DFT results

When trigonal ordered Mg₀.₅Zn₀.₅S in P3m1 (+1% uniaxial deformation along [11̄00]) is calculated with PET-MAD-S 1.6 (machine-learned potential), the atomic volume is 21.2 Å³ per atom.

We ran r2SCAN on hexagonal ordered Sn₀.₅Ge₀.₅ in P6̄m2 and found that its atomic volume is 29.1 Å³ per atom.

When molybdenum (under biaxial strain of +1.6% in the (110) plane) is calculated with vdW-DF-cx, the atomic volume is 15.7 Å³ per atom. As measured, unstrained Mo (Im-3m) has a volume of 15.58 Å³/atom (diffraction).

We ran PET-OMat-S (machine-learned potential) on orthorhombic Ni₆Zr₂HfMg₃ in Immm and found that its atomic volume is 15.1 Å³ per atom.

We ran r2SCAN on rhombohedral AlInPSb in R3m and found that its atomic volume is 27.5 Å³ per atom.

When cubic tungsten triselenide in Pm3̄m is calculated with HSE06, the atomic volume is 29.2 Å³ per atom.

We ran LAK on LaTiO in P4/nmm and found that its atomic volume is 18.7 Å³ per atom.

We ran SevenNet-0 (machine-learned potential) on trigonal AlHgRbF₆ in P312 and found that its atomic volume is 18.4 Å³ per atom.

We ran SevenNet-0+D3(BJ) (machine-learned potential) on cubic cesium cadmium chloride and found that its atomic volume is 29.4 Å³ per atom. As measured, it has a volume of 28.12 Å³/atom (diffraction).

When F in C2/m (at 3 GPa) is calculated with r2SCAN+rVV10, the atomic volume is 11.0 Å³ per atom.

When monoclinic Al₂Fe₂La₂C in C2/m (under biaxial strain of +1.6% in the (001) plane) is calculated with HSE12s, the atomic volume is 19.6 Å³ per atom.

When La2Rh4NiPdB2 in I4/mmm (-3% uniaxial strain along [001]) is calculated with r2SCAN+rVV10+SOC, the atomic volume is 14.9 Å³ per atom.

We ran HSE06 on tetragonal Cu₂AgSbTe₄ in I4̄2m (under biaxial strain of +1.5% in the (110) plane) and found that its atomic volume is 30.4 Å³ per atom.

We ran SCAN+rVV10 on HfPt2S2Se4 in C2/m and found that its atomic volume is 22.0 Å³ per atom.

We ran rVV10 on hexagonal ReHfSe₂Te₂ in P6̄m2 and found that its atomic volume is 26.0 Å³ per atom.

We ran rVV10 on VSe2 in R3m (at 4 GPa) and found that its atomic volume is 19.3 Å³ per atom.